Within Stillinger-Weber (force field), Zn$_{3}$Se$_{2}$Te (Imm2, orthorhombic) is found to have a mean atomic volume of 25 A^3/atom.
Within HSE06, ordered CdS$_{0.25}$Se$_{0.25}$Te$_{0.5}$ (R3m, rhombohedral) (-1% biaxial strain in the (0001) plane) is found to have a mean atomic volume of 31 A^3/atom.
Within r²SCAN+D3(BJ), Bi$_{2}$Te$_{5}$ (C2/m, monoclinic) is found to have a mean atomic volume of 36 A^3/atom.
ordered CsSnBr$_{2.5}$Cl$_{0.5}$ (Pmc2$_{1}$, orthorhombic) was studied in Hartree-Fock, where its mean atomic volume equals 44 A^3/atom.
WMo2O8 (P-3m1) (-3% biaxial strain in the (0001) plane) was studied in r²SCAN+rVV10, where its mean atomic volume equals 15 A^3/atom.
GeO2 (C2221) was studied in PET-OMAD-S (machine-learned potential), where its mean atomic volume equals 16 A^3/atom. Measurements on GeO2 (P42/mnm) find a volume of 9.21 Å³/atom (diffraction).
Within LDA, α-AgAlO$_{2}$ (+1% biaxial strain in the (0001) plane) is found to have a mean atomic volume of 11 A^3/atom. Experimentally, unstrained AgAlO2 (P63/mmc) has a volume of 11.09 Å³/atom (diffraction).
Ti2TaS5Se (P3m1) (at 6 GPa) was studied in HSE06+D3(BJ), where its mean atomic volume equals 17 A^3/atom.
Within mBEEF, ScPd$_{5}$As (P4/mmm, tetragonal) is found to have a mean atomic volume of 16 A^3/atom.
Within r2SCAN, TaNi$_{2}$Si$_{3}$ (P$\bar{4}$m2, tetragonal) is found to have a mean atomic volume of 14 A^3/atom.
Zr2TaSe4Te2 (C2/m) was studied in HSE06, where its mean atomic volume equals 29 A^3/atom.
Within PET-OMat-S (machine-learned potential), Mn$_{8}$C$_{3}$N (C2/m, monoclinic) is found to have a mean atomic volume of 10 A^3/atom.
Within MACE-MPA-0 (machine-learned potential), ZnSc$_{4}$P$_{4}$S (R3m, rhombohedral) is found to have a mean atomic volume of 25 A^3/atom.
Within CHGNet 0.3.0 (machine-learned potential), AcGaF$_{6}$ (R$\bar{3}$m, rhombohedral) (at 8 GPa) is found to have a mean atomic volume of 12 A^3/atom.
Within PET-OMAD-S (machine-learned potential), Rb$_{2}$MgSnSe$_{4}$ (I$\bar{4}$, tetragonal) is found to have a mean atomic volume of 33 A^3/atom.
InAl$_{2}$P$_{3}$ (Imm2, orthorhombic) (at 4 GPa) was studied in PBEsol, where its mean atomic volume equals 21 A^3/atom.
Within r2SCAN, NaLiLaScTe$_{4}$ (P2/m, monoclinic) is found to have a mean atomic volume of 30 A^3/atom.
Within HSE06, Ba$_{3}$MgC$_{4}$N$_{8}$ (R$\bar{3}$m, rhombohedral) is found to have a mean atomic volume of 18 A^3/atom.
V6GeSn (Pm-3) was studied in r2SCAN, where its mean atomic volume equals 14 A^3/atom.
CdZnSnSe4 (I-4) was studied in WC, where its mean atomic volume equals 27 A^3/atom.
Within optB88-vdW, RuSn$_{2}$ (I4/mcm, tetragonal) (-1% biaxial strain in the (110) plane) is found to have a mean atomic volume of 21 A^3/atom. In experiments on unstrained RuSn2 (I4/mcm), the volume is 19.37 Å³/atom (diffraction).
Within r²SCAN+D3(BJ), Al2Te2ClBr (Cm) is found to have a mean atomic volume of 32 A^3/atom.
ordered Ba$_{0.25}$Ca$_{0.75}$O (Cmmm, orthorhombic) was studied in r²SCAN+rVV10, where its mean atomic volume equals 16 A^3/atom.
Within PBEsol, CaLuSeS (R3m) is found to have a mean atomic volume of 22 A^3/atom.
ordered Ba$_{0.5}$Sr$_{0.5}$Bi$_{5}$ (C2/m, monoclinic) was studied in HISS (remark: doubtful: it relaxed to a cell whose proportions differ from the given one's by over 8%), where its mean atomic volume equals 35 A^3/atom.
CuO (P4$_{2}$/mmc, tetragonal) (+2.4% uniaxial strain along [001]) was studied in PET-MAD-S 1.6 (machine-learned potential), where its mean atomic volume equals 11 A^3/atom. Experimentally, unstrained CuO (C2/c) has a volume of 10.11 Å³/atom (diffraction).
Within rVV10, BiGaSe$_{2}$Te (P2$_{1}$/m, monoclinic) (at 3 GPa) is found to have a mean atomic volume of 27 A^3/atom.
B$_{3}$Al$_{4}$P$_{3}$As$_{4}$ (R3m, rhombohedral) was studied in r2SCAN, where its mean atomic volume equals 18 A^3/atom.
Within r2SCAN, Rb$_{2}$NaP (P6$_{3}$/mmc, hexagonal) is found to have a mean atomic volume of 34 A^3/atom.
NaAuS$_{2}$ (Pmmm, orthorhombic) was studied in TPSS, where its mean atomic volume equals 24 A^3/atom.
Within r2SCAN, Sr$_{2}$MgBi$_{2}$ (Cmc2$_{1}$, orthorhombic) is found to have a mean atomic volume of 36 A^3/atom.
Within PBEsol, ordered Sc$_{0.5}$Al$_{0.5}$N (R3m, rhombohedral) (at 3 GPa) is found to have a mean atomic volume of 12 A^3/atom.